When ordered Sn$_{0.5}$Si$_{0.5}$O$_2$ (space group Cmmm) is calculated with WC, the volume is 10.0 Å³/atom.
When Ag2HgPbS2Te2 (space group C2) is calculated with DFT (PBEsol), the volume is 28.8 Å³/atom.
When HfPd$_5$ (space group Cmmm) is calculated with PET-OMat-S (machine-learned potential), the volume is 15.9 Å³/atom.
We ran r2SCAN meta-GGA on Ti$_6$InSn (space group Pmm2) and found that its volume is 18.0 Å³/atom.
When K$_2$SrPbSn$_2$O$_7$ (space group P3) is calculated with SevenNet-0 (machine-learned potential), the volume is 21.6 Å³/atom.
We ran HSE06 hybrid DFT on Ba$_2$MnZnO$_2$SeS (space group P3m1) and found that its volume is 22.8 Å³/atom.
We ran r2SCAN meta-GGA on KPH (space group P1) (uniaxial strain ∥ [100]: -1.5%) and found that its volume is 25.1 Å³/atom.
When C$_{18}$H$_{10}$Te$_4$ (space group P$\bar{1}$) is calculated with r²SCAN+D3(BJ), the volume is 13.0 Å³/atom.
When ordered PdTe$_{0.5}$Se$_{0.5}$S (space group P1) ((001) plane strained biaxially by +1%) is calculated with DFT (PBEsol), the volume is 21.1 Å³/atom.
When K2NaHfOF5 (space group I4mm) is calculated with HSE06 hybrid DFT, the volume is 16.0 Å³/atom.
When Nb$_6$V (space group R$\bar{3}$) is calculated with GFN1-xTB (tight binding), the volume is 17.4 Å³/atom.
When Hf$_2$TiSiC$_4$ (space group P3m1) (P3m1-type order, 40% pairs of dissimilar atoms) is calculated with HSE06 hybrid DFT, the volume is 13.6 Å³/atom.
We ran MACE-MPA-0 (machine-learned potential) on Mg$_4$Sc$_5$Ni (space group P4/mmm) (uniaxial strain ∥ [001]: -1%) and found that its volume is 22.1 Å³/atom.
When NiCo$_6$Ag (space group P4/mmm) is calculated with r2SCAN meta-GGA, the volume is 11.7 Å³/atom.
When YbCl2 (space group Pnnm) is calculated with HSE06 hybrid DFT, the volume is 27.6 Å³/atom. In experiments on YbCl2 (Pbca), the volume is 25.61 Å³/atom (diffraction).
When Ruddlesden-Popper Sr$_2$TiO$_4$ (space group I4/mmm) ((001) plane strained biaxially by +1.5%) is calculated with CHGNet 0.3.0 (machine-learned potential), the volume is 14.2 Å³/atom. In experiments on unstrained Sr2TiO4 (I4/mmm), the volume is 13.58 Å³/atom (diffraction).